First-principles data

- BiVSe4 in C2/m, with the lattice vectors of BiTaSe4: HSE06+D3(BJ) calculated energy band gap 0.00 eV
- Co2Fe2Ni3 in Cm, with the lattice vectors of Co2Pd2Ni3: HSE calculated energy band gap 0.00 eV
- Pt2NiGe3 in R3m: r²SCAN calculated energy band gap 0.00 eV
- Cu2CdSnS2Se2 in P1: PBE0 calculated energy band gap 1.59 eV
- Sc3Co4Zn in R-3m, with the lattice vectors of Sc3Rh4Zn: GGA-PBEsol calculated energy band gap 0.00 eV
- ScGe2SbTe5 in P3m1: evGW@r²SCAN calculated energy band gap 0.64 eV
- Ni in Fm-3m, +1.5% [111] uniaxial strain, lateral dimensions fixed: TPSS calculated energy band gap 0.00 eV [expt.: unstrained Ni (Fm-3m): band gap = 0 eV (a metal, no gap)]
- TiNiCu2 in P21/m, -1% biaxial strain in the (001) plane: HSE calculated energy band gap 0.00 eV
- Rb4CuAgP2 in C2/m, C2/m configuration, 100% heteroatomic pairs: GGA-PBEsol calculated energy band gap 1.07 eV
- Cu4Ag2PdIn3Sn2 in Pm, +3% [001] uniaxial strain, lateral dimensions fixed: GGA-PBEsol calculated energy band gap 0.00 eV
- K9NTe3 in Pm-3m: PBE0-1/3 calculated energy band gap 1.92 eV
- AgAuCl4 in C2/m, uniaxially strained by +1.5% along [001]: evGW0@r²SCAN calculated energy band gap 3.13 eV
- Ta5Nb3 in P4/mmm, (001) biaxial strain, ε = +0.75%: SOGGA calculated energy band gap 0.00 eV
- La2Zr2O7 pyrochlore, (001) biaxial strain, ε = -2%: r²SCAN calculated energy band gap 4.45 eV
- CsCoC4O4 in I-4: WC calculated energy band gap 3.83 eV
- C16H10HgN4O2 in P-1, at 2 GPa: M06-SX calculated energy band gap 2.75 eV
- WGe2 in P6_222: GGA-PBEsol calculated energy band gap 0.00 eV
- ZnTe in P6_3/mmc: AM05 calculated energy band gap 0.00 eV [expt.: ZnTe (zinc blende, F-43m): band gap = 2.25 eV]
- MgCdGe2As4 in C2, C2 atomic arrangement: DD-r²SCANH calculated energy band gap 1.01 eV
- Hg2SnSiP4 in Aem2: r²SCAN calculated energy band gap 0.27 eV
- C4H6N6O3 in C2/c, P = 3 GPa: DD-RSH-CAM calculated energy band gap 5.17 eV
- Sc4ZrZn5 in P4/mmm: BEEF-vdW calculated energy band gap 0.00 eV
- HfTiZr4Si4 in P4/m, (001) biaxial strain, ε = -1%: rev-vdW-DF2 calculated energy band gap 0.00 eV
- BiTlF6 in Fm-3m, uniaxially strained by -2.4% along [001]: HSE calculated energy band gap 3.36 eV